Compound  Symmetry  System  Theory  Calculated E$_{g}$^dir [eV]  experiment
AlBP2  P-4m2  +1% biaxial strain in the (001) plane, other dimensions held  LDA  0.693  -
Li2ZrO3  Cmmm  -  HSE06  5.841  Li2ZrO3 (C2/c): smallest direct gap 5.5 eV (powder, UV-vis diffuse reflectance)
Ge1 Hf2 O8 Zr1  I$\bar{4}$2m  -  HSE06  6.112  -
Bi1 Hg1 Na1 S4  I$\bar{4}$  -  HSE06  1.685  -